According to PET-OMAD-S+D3(BJ) (machine-learned potential), indium mononitride (space group F-43m) has a volume of 15.2 Å³ per atom. In experiments on InN (P63mc), the volume is 15.39 Å³/atom (diffraction).
According to vdW-DF, CdRuP2 (cadmium ruthenium phosphide) (space group R3m) has a volume of 22.4 Å³ per atom.